DFT results

Q: What does r2SCAN give for Cd<sub>2</sub>Zn<sub>2</sub>Se<sub>3</sub>Te (space group C2)?
A: The mean atomic volume is 27.0 Å^3/atom.

Q: What does PBEsol give for AgCd2GaS4 (space group Pmn21) (-1.5% biaxial strain in the (001) plane)?
A: The mean atomic volume is 22.5 Å^3/atom.
As measured, unstrained AgCd2GaS4 (Pmn21) has a volume of 23.30 Å³/atom (293 K, diffraction).

Task: estimate the MACE-MPA-0 (machine-learned potential) result for Hf<sub>4</sub>CN<sub>2</sub> (space group P1) (P1 ordered phase, 75% dissimilar pairs).
Answer: mean atomic volume 13.6 Å^3/atom

Q: What does PET-OMat-S (machine-learned potential) give for epsilon-iron monosilicide (space group P2<sub>1</sub>3) (12 GPa)?
A: The mean atomic volume is 10.5 Å^3/atom.

Task: estimate the HSE06 result for Mg<sub>3</sub>S<sub>2</sub>Se (space group Cc).
Answer: mean atomic volume 23.8 Å^3/atom

Task: estimate the PET-OMat-S (machine-learned potential) result for InGa<sub>5</sub>AsSb<sub>5</sub> (space group P3m1).
Answer: mean atomic volume 29.9 Å^3/atom

Task: estimate the r2SCAN+D3(BJ) result for C<sub>7</sub>H<sub>6</sub>Bi<sub>2</sub> (space group P2<sub>1</sub>).
Answer: mean atomic volume 13.8 Å^3/atom

Task: estimate the HSE06 result for HfZrInAl (space group P4mm).
Answer: mean atomic volume 20.3 Å^3/atom

Task: estimate the PET-OMat-S (machine-learned potential) result for TaCu (space group P2<sub>1</sub>/m).
Answer: mean atomic volume 15.1 Å^3/atom

Task: estimate the PET-OMat-S (machine-learned potential) result for CdGaAsSe (space group R3m).
Answer: mean atomic volume 26.6 Å^3/atom

Task: estimate the PBEsol result for rutile vanadium dioxide.
Answer: mean atomic volume 9.6 Å^3/atom
In experiments on VO2 (P42/mnm), the volume is 9.77 Å³/atom (diffraction).

Task: estimate the PBEsol result for Co<sub>4</sub>Ni<sub>5</sub>In (space group P4/mmm).
Answer: mean atomic volume 11.4 Å^3/atom

Q: What does PET-OMat-S (machine-learned potential) give for MoNiCuAl (space group P4mm) (-1% (100) biaxial strain)?
A: The mean atomic volume is 12.8 Å^3/atom.

Task: estimate the PBEsol result for BaO6 (space group C2/c).
Answer: mean atomic volume 14.9 Å^3/atom

Task: estimate the PET-OMAD-S (machine-learned potential) result for La6TiNbBi10 (space group P-31m).
Answer: mean atomic volume 28.8 Å^3/atom

Task: estimate the TM result for ruthenium monosilicide (RuSi) (space group P4/nmm).
Answer: mean atomic volume 13.0 Å^3/atom